First-principles data

r2SCAN+rVV10 gives In3Se4 (R-3m, #166) a bulk modulus K of 41 GPa. derived from perturbation theory for the dielectric response (r2SCAN) predicts that InSiSe3 (P-31m) has a maximum refractive index n over all polarization directions of 2.94 and an average transverse effective charge of indium of 3.45 e. HSE predicts that AgInTeS (I212121, #24) has a total magnetic moment per atom of 0.0 Bohr magnetons per atom. r2SCAN+rVV10 gives CsCl-type LiMg a mass density of 1.29 g/cc, a decomposition energy (negative if stable) of -8 meV per atom, a cohesive energy of 1.77 eV atom⁻¹ and a Fermi-level density of states of 0.39 per eV per atom. a photodiode's simulation (drift-diffusion from r2SCAN and HSE06, with an input set by hand) gives chalcopyrite magnesium germanium diarsenide (wavelength: 940, thickness: 600, diameter: 5, bias: 1.2, gap: HSE06, bands: hse06, shift: -0.18) (remark: with an input set by hand) a photodiode 3 dB bandwidth of 78.28 GHz, a QE (λ = 940 nm) of 19 %, a η × f_3dB of 14.94 GHz and a saturation photocurrent density of 26478.3 A/cm². r2SCAN+rVV10 gives the (111) surface of Mg4Se3S (P-43m) a surface formation energy of 0.8 J/m². r²SCAN gives Hf6ON2 (P-31m, #162) a mass density of 13.46 g/cc, a decomposition energy (negative if stable) of 44 meV per atom, a cohesive energy of 7.14 eV atom⁻¹ and a Fermi-level density of states of 0.65 per eV per atom. r²SCAN gives CdSn3Ta2O9 (Cm, #8) a mass density of 7.01 g/cc, a decomposition energy (negative if stable) of 101 meV per atom and a cohesive energy of 5.56 eV atom⁻¹. r²SCAN predicts that CdIrF6 (R-3, #148) has a mass density of 6.22 g/cc, a decomposition energy (negative if stable) of -35 meV per atom and a cohesive energy of 3.66 eV atom⁻¹. phonons alone in r2SCAN, at 300 K gives Li2AgGa (F-43m, #216) (spin-orbit: if heavy) a ρph(300 K) of 8.15 micro-ohm cm and a conduction-electron mean free path at 300 K calculated with r2SCAN plus any correction for spin-orbit interaction of 11.4 nm. GGA-PBEsol predicts that ScTi2Al5 (P4/mmm) has a mass density of 3.47 g/cc, a decomposition energy (negative if stable) of 35 meV per atom and a Fermi-level density of states of 0.74 per eV per atom. HSE gives Ca2AsI (R-3m, #166) an atomic volume of 31 Å3/atom. Experiment gives Ca2AsI (R-3m) a volume of 31.10 Å³/atom (diffraction).